Computed values

| Compound | Symmetry | System | Theory | Remark | Result | observed |
|---|---|---|---|---|---|---|
| Pb2 Te5 | #12 | - | WC | doubtful: it relaxed to a cell whose proportions differ from the given one's by over 8% | calculated E$_{gap}$ 0.00 eV | - |
| CsNaBi2Ti4O12 | Amm2 | - | HSE | - | calculated direct band gap 4.222 eV | - |
| PtTe2 | P-3m1 | - | HSE06+D3(BJ) | - | calculated E$_{gap}$ 0.00 eV | PtTe2 (layered 1T, P-3m1): band gap 0.5 eV (monolayer, scanning tunneling spectroscopy) |
| B2 O9 S2 | #5 | - | DD-RSH-CAM | - | calculated E$_{gap}$ 12.36 eV | - |
| wurtzite-stannite copper zinc germanium sulfide | #31 | uniaxial strain ε = +1.6% along [010] | MACE-MPA-0+D3(BJ) (machine-learned potential) | - | strain-induced change in total energy 1.199 meV atom⁻¹; uniaxial stress (+ tensile, − compressive) 1.316 GPa | - |
| Na2 O4 Sc1 Ti1 | #10 | - | optPBE-vdW | - | degree of spin polarisation around E$_F$ 89.72 %; largest on-site spin moment 0.765 Bohr magnetons | - |
| Ru8Ga | I4/mmm | on the lattice of Co8Ga | GAM | - | electronic DOS in a window of about ±0.2 eV centered on the Fermi energy 0.722 states/eV per atom | - |
| Al3 As3 Ga3 P1 Sb2 | #8 | uniaxial strain ε = +3% along [100] | PET-MAD-S 1.6+D3(BJ) (machine-learned potential) | - | volume 24.3 Å3/atom | - |